[SevenNet-0 (machine-learned potential)] CoNi₃Pt₄ (I4/mmm, no. 139): min. optical phonon freq. at Γ (imag. as negative) = 73.67 cm^-1
[MACE-MPA-0 (machine-learned potential)] AlCHfN (P3m1, no. 156): min. optical phonon freq. at Γ (imag. as negative) = -153.1 cm^-1
[PET-OMat-S (machine-learned potential)] Ag5Co2S4Br (Imm2) (remark: doubtful: it relaxed to a cell whose proportions differ from the given one's by over 8%): min. optical phonon freq. at Γ (imag. as negative) = -113.0 cm^-1
[SevenNet-l3i5 (machine-learned potential)] Al₂Cu₂GeO₆ (C2/m, no. 12): min. optical phonon freq. at Γ (imag. as negative) = 92.64 cm^-1
[r2SCAN meta-GGA] HLaS (P6̄m2, no. 187): min. optical phonon freq. at Γ (imag. as negative) = 200.9 cm^-1
[DFT (PBEsol)] rutile GeO2 (P42/mnm), -0.5% uniaxial strain along [100]: min. optical phonon freq. at Γ (imag. as negative) = 151.2 cm^-1, average high-frequency dielectric constant = 4.399, n_∞ (orientational average) = 2.097 [experiment: unstrained GeO2 (P42/mnm): electronic permittivity 4.1 (in the basal plane); unstrained GeO2 (tetragonal, rutile, P42/mnm): refractive index 2.05]
[PET-OMat-S (machine-learned potential)] Ca2Rh3Pt (R-3m): min. optical phonon freq. at Γ (imag. as negative) = 86.34 cm^-1
[MACE-MPA-0 (machine-learned potential)] RuV₁₀ (C2/m, no. 12): min. optical phonon freq. at Γ (imag. as negative) = 159.7 cm^-1
[SevenNet-l3i5 (machine-learned potential)] Al₃CoY₃Zn₂ (P6̄2m, no. 189): min. optical phonon freq. at Γ (imag. as negative) = 89.47 cm^-1
[MACE-MPA-0 (machine-learned potential)] Cr₂HfN₅Nb₂ (Imm2, no. 44): min. optical phonon freq. at Γ (imag. as negative) = -73.06 cm^-1
[MACE-MPA-0 (machine-learned potential)] NiRu₃W₂ (Cm, no. 8): min. optical phonon freq. at Γ (imag. as negative) = 57.96 cm^-1
[PET-OMat-S (machine-learned potential)] HgPbTe₂ (P4/mmm, no. 123): min. optical phonon freq. at Γ (imag. as negative) = -51.01 cm^-1
[DFT (PBEsol)] Na₂O₄Se (Cmcm, no. 63): min. optical phonon freq. at Γ (imag. as negative) = 13.81 cm^-1, average high-frequency dielectric constant = 2.539, n_∞ (orientational average) = 1.593 [experiment: Na2O4Se (Fddd): refractive index 1.534 (powder, at 589 nm, greatest principal value, grain immersion)]
[PET-OMat-S (machine-learned potential)] GeHf₂Si (Pmc2₁, no. 26): min. optical phonon freq. at Γ (imag. as negative) = 89.91 cm^-1
[MACE-MPA-0 (machine-learned potential)] YPt3B2 (P6/mmm): min. optical phonon freq. at Γ (imag. as negative) = -33.47 cm^-1
[r2SCAN+rVV10] CSe2 (P42/mnm), at 1.5 GPa: min. optical phonon freq. at Γ (imag. as negative) = 47.89 cm^-1
[HSE06+D3(BJ)] C₄H₃N₃ (Pc, no. 7), under 6 GPa: min. optical phonon freq. at Γ (imag. as negative) = 86.89 cm^-1
[r2SCAN meta-GGA] marcasite FeS2 (Pnnm): min. optical phonon freq. at Γ (imag. as negative) = 211.7 cm^-1
[MACE-MPA-0 (machine-learned potential)] Ag₂In₂STe₃ (C2, no. 5): min. optical phonon freq. at Γ (imag. as negative) = 31.61 cm^-1
[HSE06 hybrid DFT] V4AuAlC2 (P-6m2): min. optical phonon freq. at Γ (imag. as negative) = 85.70 cm^-1
[SevenNet-0 (machine-learned potential)] Rh3NiAl4 (P4/mmm): min. optical phonon freq. at Γ (imag. as negative) = 68.52 cm^-1
[BEEF-vdW] AlSe₄W (Cmmm, no. 65): min. optical phonon freq. at Γ (imag. as negative) = -99.46 cm^-1
[r2SCAN meta-GGA] ZrIrCo4 (F-43m): min. optical phonon freq. at Γ (imag. as negative) = 115.5 cm^-1
[r2SCAN meta-GGA] PbSiO3 (P2/c): min. optical phonon freq. at Γ (imag. as negative) = 26.18 cm^-1